optB88-vdW predicts that cubic HfCuSn (space group F-43m) has an average volume per atom of 20 Å3/atom.
PET-OMAD-S+D3(BJ) (machine-learned potential) predicts that Mg2CdZnS4 (space group I-42m) has an average volume per atom of 22 Å3/atom.
MS0 predicts that rhombohedral B2NP (space group R3m) has an average volume per atom of 9 Å3/atom.
SevenNet-0 (machine-learned potential) predicts that Rb2K3NaO2Te (space group Pmm2) has an average volume per atom of 34 Å3/atom.
r2SCAN meta-GGA predicts that tetragonal CsZnTlF4 (space group I4mm) has an average volume per atom of 18 Å3/atom.
r2SCAN+rVV10 predicts that Cs2BaSrAsSb (space group Pmm2) has an average volume per atom of 46 Å3/atom.
r2SCAN+SOC gives cubic ScAu4Sn (space group F-43m) an average volume per atom of 20 Å3/atom.
DFT (PBEsol) predicts that trigonal RbNaAg2Te2 (space group P-3m1) has an average volume per atom of 29 Å3/atom.
DFT (PBEsol) predicts that rhombohedral Mg2Pb2SnS5 (space group R3m) (uniaxial strain ε = -1.2% along [0001]) has an average volume per atom of 22 Å3/atom.
r2SCAN+D3(BJ)-ATM predicts that trigonal Pt3CuAl2 (space group P3m1) has an average volume per atom of 15 Å3/atom.
r2SCAN meta-GGA gives orthorhombic Be2Cd3Se2Te3 (space group Imm2) (at 2 GPa) an average volume per atom of 26 Å3/atom.
HSE06 hybrid DFT predicts that tetragonal IrNiSi4 (space group P4/mmm) has an average volume per atom of 14 Å3/atom.
HSE06 hybrid DFT predicts that orthorhombic AlBiO4 (space group Cmmm) has an average volume per atom of 11 Å3/atom.
OFR2 gives tetragonal LiZn2AlSe4 (space group I-4) an average volume per atom of 22 Å3/atom.
HSE06 hybrid DFT predicts that monoclinic Pb2Sb2O4IBr (space group Pm) has an average volume per atom of 24 Å3/atom.
PET-MAD-S 1.6 (machine-learned potential) predicts that orthorhombic La2Au4Zn2GaSn (space group C222) (remark: doubtful: it relaxed to a cell whose proportions differ from the given one's by over 8%) has an average volume per atom of 21 Å3/atom.
r2SCAN meta-GGA gives PdGa (space group Pm-3m) an average volume per atom of 15 Å3/atom. In experiments on PdGa (P213), the volume is 14.68 Å³/atom (295 K, diffraction).
HSE06 hybrid DFT gives orthorhombic SrCu3S4 (space group Cmmm) an average volume per atom of 22 Å3/atom.
HSE06 hybrid DFT predicts that tetragonal BaSr2PbSb2O (space group I4mm) has an average volume per atom of 31 Å3/atom.
HSE06 hybrid DFT gives rhombohedral Ta2W3Ti2 (space group R-3m) an average volume per atom of 16 Å3/atom.
r2SCAN+SOC predicts that α′-Ag3In has an average volume per atom of 18 Å3/atom. In the lab, it shows a volume of 17.79 Å³/atom (diffraction).
DFT-LDA predicts that InGaBi2 (space group I-42d) has an average volume per atom of 33 Å3/atom.
PET-MAD-S 1.6 (machine-learned potential) predicts that orthorhombic BaLu2O4 (space group Cmcm) has an average volume per atom of 15 Å3/atom.
MACE-MPA-0+D3(BJ) (machine-learned potential) gives rhombohedral In2Ga5N7 (space group R3m) an average volume per atom of 13 Å3/atom.